Q: What does PBEsol give for BaSrHf2O6 (space group Fm-3m)?
A: The volume per atom is 14.1 Å³ per atom.

Q: What does WC give for HfSnO4 (hafnium tin oxide) (space group R-3m)?
A: The theoretical E_g^dir is 2.782 eV.

Q: What does HSE06 give for PbGe4Se2Te3 (space group I4mm)?
A: The theoretical E_g^dir is 0.339 eV.

Q: What does GFN1-xTB (tight binding) give for SiGe (space group R-3m) ([0001] axis strained uniaxially by +0.5%)?
A: The volume per atom is 23.2 Å³ per atom.

Q: What does r2SCAN+D4 give for Ag4CuAl5 intermetallic (space group P-6m2)?
A: The theoretical band gap E_g is 0.00 eV.

Task: estimate the PBEsol result for TiHfO4 (titanium hafnium oxide) (space group F-43m) (at the lattice parameters of GeHfO4).
Answer: mean nearest-neighbour distance 1.789 Å and mean bond length between the Ti site and its 4 nearest neighbours 1.768 Å

Q: What does PET-OMat-S (machine-learned potential) give for MgCu2GeTe4 (space group I-4)?
A: The Hill-averaged shear modulus G_H is 18.47 GPa, the Hill-averaged Young's modulus is 48.74 GPa, the elastic stiffness constant C11 is 60.99 GPa, the elastic stiffness constant C12 is 36.93 GPa, the elastic stiffness constant C13 is 37.24 GPa and the elastic stiffness constant C33 is 60.59 GPa.

Q: What does MACE-MPA-0 (machine-learned potential) give for WVC2 (tungsten vanadium carbide) (space group Pmm2) (ε_biax = +1% in the (001) plane)?
A: The volume per atom is 10.0 Å³ per atom.

Task: estimate the r²SCAN result for AgCu2Br3 (silver copper bromide) (space group Cmcm).
Answer: volume per atom 25.7 Å³ per atom

Q: What does r²SCAN give for Al (space group I41/amd) (remark: doubtful)?
A: The volume per atom is 18.7 Å³ per atom.
When Al (Fm-3m) is measured, the volume is 16.41 Å³/atom (diffraction).

Q: What does LDA give for a freestanding sheet of SnGeSeTe (+0.8% in-plane uniaxial strain perpendicular to the shortest lattice vector) (remark: doubtful)?
A: The ionization potential (IP) is 4.18 eV.

Task: estimate the PBE+U result for Mg4MnO6 (magnesium manganese oxide) (space group R-3c).
Answer: lattice parameter a 8.822 Å and lattice parameter c 10.21 Å

Q: What does r²SCAN give for CsLuTi2O6 (cesium lutetium titanium oxide) (space group Amm2) (at 4.5 GPa)?
A: The volume per atom is 12.2 Å³ per atom.

Task: estimate the PET-OMat-S (machine-learned potential) result for Fe2Ru3Ni3 intermetallic (space group Pmmm) ([010] axis strained uniaxially by -1.2%).
Answer: E_strain 0.878 meV/atom and σ (uniaxial, tension positive) -1.905 GPa

Task: estimate the PBE result for layered perovskite LiLaTiO4 (ε_biax = -1.5% in the (001) plane).
Answer: ε_zz (z normal to the (001) plane) 2.432 %

Task: estimate the PBE result for NbN (niobium nitride) (space group Fm-3m).
Answer: bulk modulus K 306 GPa
Experiment gives it a bulk modulus of 319 GPa (on a polycrystal).

Task: estimate the PBEsol result for LaB6 (lanthanum boride) (space group Pm-3m) (+1.5% shear, axes [110] and [001]).
Answer: theoretical band gap E_g 0.00 eV

Q: What does PBEsol give for BiFeO3 (bismuth iron oxide) (space group R3c) (ε_biax = -1% in the (0001) plane) (remark: not the ground state)?
A: The mean density of states in a window of roughly ±0.2 eV centred on E_F is 0.580 states/eV per atom, the spin polarization around the Fermi energy is -63.96 %, the maximum spin magnetic moment on a single atom is 2.540 μ_B, the E_strain is 1.873 meV/atom and the direction-averaged in-plane stress σ_ip (positive for tension) is -2.707 GPa.
In the lab, unstrained BiFeO3 (perovskite, R3c) shows an ordered moment of 3.7 μB (for Fe, neutron diffraction).

Task: estimate the PBEsol result for Sn3Pb3Si2 (tin lead silicide) (space group Pmm2) (at 2 GPa).
Answer: volume per atom 31.4 Å³ per atom

Q: What does SevenNet-0 (machine-learned potential) give for Y2CuS4 (space group I4/mmm)?
A: The volume per atom is 20.4 Å³ per atom.

Task: estimate the r²SCAN result for MgZnO2 (space group C2/m) (+1.5% biaxial strain in the (001) plane).
Answer: reciprocal of the direction-averaged inverse hole effective mass 1.620 m_e

Task: estimate the HSE06@PBE result for WMoS2Se2 (space group P-6m2) (ε_biax = -3% in the (0001) plane).
Answer: theoretical E_g^dir 1.751 eV
Experimentally, WMoS2Se2 (alloy, P63/mmc) has an optical gap of 1.74 eV (nanostructure, UV-Vis absorbance).

Task: estimate the r²SCAN result for TaNb2C3 (tantalum niobium carbide) (space group Immm) (+4.5% shear, axes [010] and [100]).
Answer: mean nearest-neighbour distance 2.230 Å, smallest first-neighbour distance of niobium 2.239 Å and longest center-to-vertex distance in the Nb coordination polyhedron 2.250 Å

Task: estimate the PBE result for Mg2SnSiO6 (space group R3).
Answer: lattice parameter a 5.086 Å, lattice parameter c 13.78 Å, volumetric mass density 4.702 g/cm3, mean nearest-neighbour distance 1.898 Å, smallest first-neighbour distance of oxygen 1.794 Å and longest center-to-vertex distance in the O coordination polyhedron 2.172 Å